Calculated properties

HSE06 predicts that Tl2Mg(CO3)2 (space group R-3m) has a computed band gap of 4.71 eV.
HSE06 predicts that TlAgS2 (space group Pmc21) has a computed band gap of 0.43 eV. Experimentally, TlAgS2 (phase not stated) has a band gap of 1.1 eV.
LDA against the same mixture gives Y$_{2}$Rh$_{3}$Si (space group No. 166) (compare: mixture) an energy in LDA above the mixture of its competing phases of -27 meV per atom.
r²SCAN predicts that β-rhenium dioxide has a computed least direct gap of 0.61 eV.
r²SCAN predicts that EuNiAl4 (space group Cmcm) has a largest atomic moment of 6.70 μB, a magnetisation of 0.00 T, a size of the spin polarisation at Fermi level of 0.0 % and a lead of parallel spins over the best other order of -26 meV per magnetic atom.
r²SCAN predicts that dolomite-type SrSn(BO3)2 (space group R-3) has a density of 4.51 g/cm³, an energy above competing phases of -22 meV/atom and a cohesive energy of 6.07 eV/atom.
r2SCAN+rVV10 predicts that CsICl (space group No. 139) has a volume of 53.8 Å³/atom.
revPBE+D3 predicts that C$_{5}$H$_{4}$OS$_{2}$ (space group No. 4) has a formation energy of -0.02 eV/atom.
PBE gives ZrTaOsIr (space group No. 63) a volume of 17.5 Å³/atom.
r2SCAN+rVV10 predicts that perovskite potassium magnesium hydride has a volume of 12.6 Å³/atom. When it is measured, the volume is 13.04 Å³/atom (diffraction).
r²SCAN gives LaZnSb$_{2}$ (space group No. 129) a volume of 26.6 Å³/atom.
PBE predicts that Li2Ta3Os2Al (space group I-42d) (no spin) has a density of 12.99 g/cm³, a cohesive energy of 6.24 eV/atom and a states at Fermi level of 0.21 per eV per atom.
PBE predicts that Li8MgGe (space group I41/a) (no spin) has a formation energy of -0.15 eV/atom.
HSE06 predicts that CsAuSe$_{3}$ (space group No. 15) has a computed least direct gap of 2.04 eV.
PBE predicts that C14 Laves phase TiFe$_{2}$ has a formation energy of -0.29 eV/atom. As measured, TiFe2 (P63/mmc) has a formation enthalpy of -0.2819 eV/atom (298 K, solution calorimetry in liquid Al).
r2SCAN+U predicts that NaFeIr$_{2}$O$_{8}$ (space group No. 13) has a magnetic moment of 0.00 μB/atom.